First-principles data

formula, symmetry, system, experiment, method, remark, result
Y-Nb-Sn compound YNbSn, P4/nmm, "(100)-oriented surface, 8.3 Å film", -, rev-vdW-DF2, doubtful, density of states within about 0.2 eV of the Fermi energy 0.826 states/eV per atom
Zr-In-Al compound Zr2InAl, I-4m2, "(100)-oriented surface, 8.3 Å film", -, DFT-r2SCAN, -, workfunction 3.80 eV
zirconium tantalum nitride ZrTa2N, P4/nmm, -, -, DFT-HSE06, -, density of states within about 0.2 eV of the Fermi energy 0.439 states/eV per atom
vanadium indium fluoride VInF3, Pm-3m, "point defect Mo_{V}, 1 in 6", -, DFT-HSE06, doubtful, theoretical maximum bandgap in the neighbourhood of the Fermi energy 2.197 eV; total spin magnetic moment of the cell 0.250 Bohr magnetons; max. atomic spin moment ms 2.459 Bohr magnetons
La-Ir-Al compound LaIrAl3, I4mm, -, -, DFT-PBEsol, -, formation energy per atom -0.65 eV atom⁻¹
potassium aurate (KAuO2), Cmcm, "neutral point defect Li_{i}, 48-atom cell", -, DFT-PBEsol, "doubtful: the moment doesn't fit the electron count, so bands are partly filled on this k-mesh", total spin magnetic moment of the cell 0.750 Bohr magnetons; max. atomic spin moment ms 0.074 Bohr magnetons
cubic strontium titanate, -, -, volume 11.85 Å³/atom (diffraction), rigid-ion Morse (force field), -, average volume per atom 12.1 A^3/atom
Ir-Cu-Al compound IrCuAl2, Cmme, -, -, rev-vdW-DF2, doubtful: it includes the strain energy of another functional's geometry, formation energy per atom -0.63 eV atom⁻¹
MgCu2SiS4, I-42m, "(100) surface, 13.4 Å film", "bulk MgCu2SiS4 (Pmn21): band gap 3.2 eV (powder, UV/Vis/NIR diffuse reflectance)", DFT-r2SCAN, -, theoretical band gap Eg 1.32 eV
cobalt (Co), R-3m, "(0001)-oriented surface, 14.7 Å film", -, r2SCAN+rVV10, doubtful, near-EF spin polarization -63.76 %
barium scandium copper selenide BaScCuSe3, Cmcm, "point defect Pb_{Cu}, 25% Pb", -, DFT-r2SCAN, -, "unit cell dimension a 4.161 Å; b 14.22 Å; c lattice constant 10.33 Å; ⟨dNN⟩ (dopant site, 4-fold coordination) 2.810 Å; ΔV/V (per-atom volumes) 5.436 %"
GaInPAs, Pmm2, "(010)-oriented surface, 14.2 Å film", -, HISS, -, ionization potential 5.51 eV
Ta-Ni-Cu-Zn compound TaNiCuZn, F-43m, "point defect Au_{Zn}, 1 in 8", -, DFT-PBEsol, -, density of states within about 0.4 eV of the Fermi energy 0.486 states/eV per atom
lanthanum yttrium scandium oxide LaYSc2O6, Pmn2_1, "(110)-oriented surface, 9.3 Å film", -, r2SCAN+D3(BJ)-ATM, -, E_vac − E_CBM 1.28 eV
Al5PAsSb3, R3m, "(11-20)-oriented surface, 8.4 Å film", -, DFT-HSE06, -, ionization potential 5.49 eV
La-Rh-Sn compound LaRh6Sn4, P-6m2, "point defect In_{Sn} (6-fold site), 25% In", -, r2SCAN-L, -, density of states within about 0.4 eV of the Fermi energy 0.562 states/eV per atom
Ti-Ta-W compound Ti4TaW13, Cm, middle pair, -, EAM (force field), "doubtful: the cells may differ in a second way, such as a distortion that only some of them made, so their differences needn't come from the stated change", pair interaction energy E_int (negative values indicate attraction) -0.031 eV
Y-Pd-Ga compound Y2PdGa, P4/mmm, "(110)-oriented surface, 7.4 Å film", -, DFT-r2SCAN, doubtful, density of states within about 0.2 eV of the Fermi energy 0.855 states/eV per atom
NiAg2Sr2O2Se2, I4/mmm, "(100)-oriented surface, 7.9 Å film", -, DFT-HSE06, -, ionization potential 3.62 eV
nickel zinc germanide Ni2Zn3Ge, Fd-3m, "point defect Pt_{Ni}, 1 in 8", -, PET-OMat-S (machine-learned potential), -, substitution energy -0.18 eV
La-Cu-Ga compound La2Cu2Ga, Immm, "(100)-oriented surface, 8.6 Å film", -, DFT-HSE06, doubtful: it includes the strain energy of another functional's geometry, surface energy 0.96 J m⁻²
Si2GeSn, Fmm2, "(110)-oriented surface, 13.0 Å film, hydrogen-capped", -, DFT-HSE06, -, theoretical band gap Eg 1.06 eV
RbNa2SbO4, I-42m, "(100) surface, 11.9 Å film", -, r2SCAN+D3(BJ)-ATM, -, surface energy 0.67 J m⁻²
Fe-Ag-Pt-Ni compound Fe5Ag2Pt2Ni, Pmm2, -, -, PET-OMat-S (machine-learned potential), -, elastic Debye temperature θD 375.9 K
NbVO5, P21/m, "(010) surface, 7.4 Å film", -, vdW-DF, doubtful: it includes the strain energy of another functional's geometry, surface energy 0.59 J m⁻²
Ruddlesden–Popper Ti2Sr3O7, I4/mmm, "point defect Br_{O} (site 2 of 3), 1 in 14", -, DFT-PBEsol, doubtful, total spin magnetic moment of the cell 0.253 Bohr magnetons; max. atomic spin moment ms 0.069 Bohr magnetons
Ca4IrO6, R-3c, "Cr substituting for Ir, 1 in 4", -, r2SCAN+rVV10, "doubtful: the moment doesn't fit the electron count, so bands are partly filled on this k-mesh", total spin magnetic moment of the cell 6.613 Bohr magnetons; max. atomic spin moment ms 2.373 Bohr magnetons
Sn3Zr2S5Se5, Cm, "2D form, 1 layer", -, HISS, -, theoretical band gap Eg 1.19 eV
Ir-Co compound Ir7Co, Fm-3m, -, -, DFT-PBEsol, -, density of states within about 0.4 eV of the Fermi energy 1.138 states/eV per atom; near-EF spin polarization 8.75 %; max. atomic spin moment ms 1.309 Bohr magnetons
Pt-Cu compound PtCu2, I4_1/amd, "(001)-oriented surface, 11.1 Å film", -, DFT-PBEsol, -, density of states within about 0.2 eV of the Fermi energy 0.480 states/eV per atom
BaZn3Ga4, P4/mmm, "Cd substituting for Ga, 1 in 16", -, DFT (LDA), -, density of states within about 0.4 eV of the Fermi energy 0.398 states/eV per atom
zinc indium selenide (ZnIn2Se4), P-42m, "point defect P_{Se}, 1 in 16", -, DFT-PBEsol, -, total spin magnetic moment of the cell 1 Bohr magnetons; max. atomic spin moment ms 0.393 Bohr magnetons